First-principles data

Crystal & Symmetry & Case & Method & Calculated band gap [eV] & measured \\
\hline
L12 NbRu₃ & - & (111) surface, 9.0 Å thick & PBEsol & 0.00 & bulk NbRu3 (phase not stated): band gap = 0 eV (a metal, no gap) \\
strontium chloride & Pnnm, #58 & - & PBE & 5.43 & SrCl2 (Fm-3m): band gap = 7.5 eV (Cl K and L2) \\
indium & - & (001) film, ≈7 Å thick, In → Ni substitution at the outermost In sites & LDA & 0.00 & - \\
ordered In₀.₅Ga₀.₅As₀.₅Sb₀.₅ & P3m1, #156 & (112̄0) surface, 6.6 Å thick & PBE & 0.44 & - \\
BN & F-43m & (110) surface, 3.8 Å film & RPBE & 0.49 & bulk BN (zincblende, F-43m): band gap = 6.36 eV (298 K) \\
MgSn2Br6 & P-31m & (10-10) surface, 12.3 Å film & HSE06 & 2.89 & - \\
ordered AlP₀.₂₅As₀.₇₅ & Cm, #8 & - & PBEsol & 1.59 & - \\
wurtzite MgO & P63mc & - & HSE03 & 4.83 & MgO (Fm-3m): band gap = 7.83 eV \\
PVC2 & - & sheet & r2SCAN & 0.32 & - \\
distrontium germanide & Pnma, #62 & - & PBEsol & 0.32 & - \\
4H-gallium selenide & - & sheet, 1-layer & HSE06@PBE & 2.90 & GaSe (P63mc): band gap = 2.3 eV (film, 3 layers, 77 K, scanning tunnelling spectroscopy) \\
zinc-blende Si₀.₅Ge₀.₅ & - & - & HSE06@PBE & 1.09 & Si0.5Ge0.5 (alloy, amorphous): optical gap = 1.45 eV (film, hydrogenated a-Si,Ge:H, about 50 at.% Ge, glow discharge, Tauc plot) \\
AlN & F-43m & (110) surface, 18.5 Å film & HSE06@PBE & 4.16 & bulk AlN (zinc blende, F-43m): band gap = 5.34 eV (indirect) \\
Janus SnSSe & P3m1 & sheet, 4 layers & PBE+D3(BJ) & 0.46 & SnSSe (alloy, P-3m1): band gap = 1.59 eV (nanostructure, diffuse reflectance) \\
MgSnCdZnO4 & Pmmm & - & HSE06 & 0.00 & - \\
ScVSi₂ & Pmn2₁, #31 & - & LDA & 0.00 & - \\